monoclinic HfZrTi2Si4 (Pm) (+0.75% (010) biaxial strain) was studied in SevenNet-l3i5 (machine-learned potential), where its volume equals 16.5 Å³ per atom.
Within DFT (r2SCAN), cubic tungstia (-2.4% axial strain in the [111] direction) is found to have a volume of 13.7 Å³ per atom. Experimentally, unstrained WO3 (P21/c) has a volume of 13.22 Å³/atom (diffraction).
orthorhombic OsC2 (Pmmn) was studied in DFT (r2SCAN) (remark: doubtful), where its volume equals 11.2 Å³ per atom.
Within LDA+U, orthorhombic lead zirconate titanate 50/50 (Pmm2) (+0.5% (010) biaxial strain) is found to have a volume of 13.3 Å³ per atom.
cubic spinel trigermanium tetranitride was studied in SevenNet-0 (machine-learned potential), where its volume equals 10.3 Å³ per atom.
hexagonal erbium disilicide was studied in DFT-PBEsol, where its volume equals 17.7 Å³ per atom.
Within MACE-MPA-0 (machine-learned potential), orthorhombic SnSi3C2Ge2 (Pmm2) (remark: doubtful: it relaxed to a cell whose proportions differ from the given one's by over 8%) is found to have a volume of 16.6 Å³ per atom.
Within MACE-MPA-0 (machine-learned potential), monoclinic Hf5C2N3 (C2/m) (-1.5% (001) biaxial strain) is found to have a volume of 11.7 Å³ per atom.